Calculated properties

| compound | symmetry | case | functional | remark | result | expt. |
|---|---|---|---|---|---|---|
| β-germanium nitride | No. 176 | - | r²SCAN | - | calculated max. energy gap near E_F 2.667 eV; calculated ε(lowest unoccupied) − ε(highest occupied) 2.667 eV | - |
| 3R-WS2 | R3m | V substituting for W, 8.33% V | PBE+D3(BJ) | - | calculated max. energy gap near E_F 0.843 eV; calculated ε(lowest unoccupied) − ε(highest occupied) 0.000 eV | undoped WS2 (3R, R3m): optical gap = 2.07 eV |
| Sc3InN4 | Pmmm | - | LDA | - | calculated max. energy gap near E_F 0.459 eV; calculated ε(lowest unoccupied) − ε(highest occupied) 0.459 eV | - |
| SnGe3S4 | No. 6 | neutral vacancy on the S sublattice (site 2 of 4), 32 atoms/cell | HSE06@PBE | - | calculated max. energy gap near E_F 0.678 eV; calculated ε(lowest unoccupied) − ε(highest occupied) 0.678 eV | Ge0.75Sn0.25S (Pnma): band gap = 1.4 eV (nanostructure, diffuse reflectance) |
| Mo4S3Se5 | No. 156 | - | rev-vdW-DF2 | - | calculated max. energy gap near E_F 0.357 eV; calculated ε(lowest unoccupied) − ε(highest occupied) 0.357 eV | - |
| bismuth pentafluoride | No. 87 | - | HSE06@PBE | doubtful | calculated max. energy gap near E_F 3.981 eV | - |
| Mg2SSe | No. 119 | Cl substituting for S, 1/8 substitution | revPBE | - | calculated max. energy gap near E_F 2.690 eV; calculated ε(lowest unoccupied) − ε(highest occupied) 0.000 eV | - |
| SnGeO4 | P2/c | neutral O vacancy (next to 1 Ge and 2 Sn), 24-atom cell | B3LYP | - | calculated max. energy gap near E_F 2.848 eV; calculated ε(lowest unoccupied) − ε(highest occupied) 2.848 eV | - |